DFT results

compound & symmetry & system & theory & remark & work function [eV] & experimental value \\
\hline
Ni₂GeSi & #26 & (010) surface plane, 5.6-Å-thick slab & PBE & - & 4.1 & - \\
ScTaGe₄ & #22 & (110) surface plane, 6.6-Å-thick slab & WC & - & 4.5 & - \\
beta-LiAg & #221 & (110) surface plane, 13.5-Å-thick slab & revPBE & - & 3.4 & - \\
B20-type RhGe & - & (001) surface plane, 9.7-Å-thick slab & PBE & - & 4.5 & - \\
hexagonal graphite (C) & - & sheet, layer number N = 1 & r2SCAN+rVV10 & - & 4.3 & C (graphene, P63/mmc): work function 4.5 eV (monolayer, UPS) \\
NbN & - & (10-10) film, about 8 Å thick, with In for the outermost Nb & r2SCAN+SOC & - & 4.1 & - \\
Ge₂S₃Se & - & P dopant on a Se site in a sheet, substituted fraction x = 1/6 & PBE+D3 & doubtful & 5.9 & - \\
Rh₃Co₂Al₅ & #12 & (100) surface plane, 12.0-Å-thick slab & r2SCAN & - & 4.5 & - \\